DFT results

anhydrite (CaSO4) (Cmcm), -1.6% biaxial strain in the (001) plane by DFT (PBEsol) => lattice constant a 6.882 Å, lattice constant b 6.084 Å, lattice constant c 7.039 Å, density 3.068 g/cm³, mean distance to the nearest neighbour 1.628 Å, shortest distance from Ca to its first shell of neighbours 2.355 Å [expt.: CaSO4 (Cmcm): a = 6.992, b = 6.24, c = 6.999 Å (diffraction, on the paper's own axes); unstrained CaSO4 (CaSO4 II (anhydrite), Cmcm): density = 2.96 g/cm³]
Bi₂OSe₂ (P4/nmm) by HSE06@PBE => calculated smallest direct gap 0.996 eV